Compound & Symmetry & System & Method & Remark & Computed band gap [eV] & expt. \\
\hline
In3Al2As2Sb3 & R3m, #160 & - & DFT (r2SCAN) & - & 0.00 & - \\
C6H14N2Te10 & P-1 & -1.6% uniaxial strain along [100] & HSE06+D3(BJ) & - & 1.24 & - \\
Ga2SeTe2 & Imm2, #44 & uniaxial strain ε = +0.75% along [100] & hybrid DFT (HSE06) & - & 1.94 & unstrained Ga2SeTe2 (defect zincblende, vacancies without long-range order, F-43m): band gap 1.27 eV (optical transmission and reflectance) \\
Y4AlBi5 & I4/m, #87 & same cell size and shape as Y4AlSb5 & DFT (r2SCAN) & - & 0.00 & - \\
TiMnRh2 & P4/mmm & - & WC & not the ground state & 0.00 & - \\
HfO2 & Pbcn, #60 & uniaxial strain ε = +0.75% along [001] & hybrid DFT (HSE06) & - & 6.35 & unstrained HfO2 (phase not stated): band gap 5.68 eV (approximate value) \\
MgVO3 & Cmcm & -3% biaxial strain in the (010) plane, other dimensions held & PBEsol+DMFT & - & 1.62 & - \\
Ga2AlN2P & P6_3mc, #186 & uniaxial [1-100] strain of -4.5%, laterally clamped & hybrid DFT (HSE06) & - & 0.00 & - \\
Gd2C & R-3m, #166 & uniaxial strain ε = -2% along [0001] & DFT (r2SCAN) & - & 0.00 & - \\
GdF3 & P6_3/m, #176 & - & HSEsol & - & 9.97 & GdF3 (Pnma): band gap 11.0 eV (film) \\
ZnIn4P4Se & R3m, #160 & (0001) biaxial strain, ε = +2.4% & hybrid DFT (HSE06) & doubtful: the k-mesh, or the interpolation on it, may be too coarse & 1.17 & - \\
SrRhO6Br & P312, #149 & - & revM11 & - & 7.46 & - \\
Rh2Mg2Sn & P-3m1 & - & hybrid DFT (HSE06) & - & 0.00 & - \\
RbCrTe2 & C2/c, #15 & - & r2SCANh & - & 0.96 & - \\
La2Ni3MnSi4 & P-4m2 & - & DFT (r2SCAN) & - & 0.00 & - \\
C10H4N2S2 & P-1 & +0.5% biaxial strain in the (010) plane & HSE06+D3 & - & 2.68 & - \\
C8H7NO2 & P2_1, #4 & - & PBE0+SOC & - & 4.12 & - \\
V3IrGaTe8 & R3m, #160 & - & hybrid DFT (HSE06) & - & 0.00 & - \\
MoPt2Te6 & C2/m, #12 & - & hybrid DFT (HSE06) & - & 0.00 & - \\
CsCuF6 & R-3, #148 & (10-10) biaxial strain, ε = +1.5% & PBEsol+SOC & - & 0.90 & - \\
HfGeSeTe3 & Cmc2_1, #36 & at 2 GPa & HSE06+D3(BJ) & - & 0.69 & - \\
Ti4NbMo3Fe4 & P2/m, #10 & at 16 GPa & DFT (r2SCAN) & - & 0.00 & - \\
RuIn3 & P42/mnm & +0.75% biaxial strain in the (110) plane & DFT-PBEsol & - & 0.17 & - \\
C24H56BiI9N4 & P-1, #2 & uniaxial strain ε = +1.5% along [010] & HISS & - & 3.17 & unstrained C24H56BiI9N4 (P-1): optical gap 1.58 eV (absorption onset) \\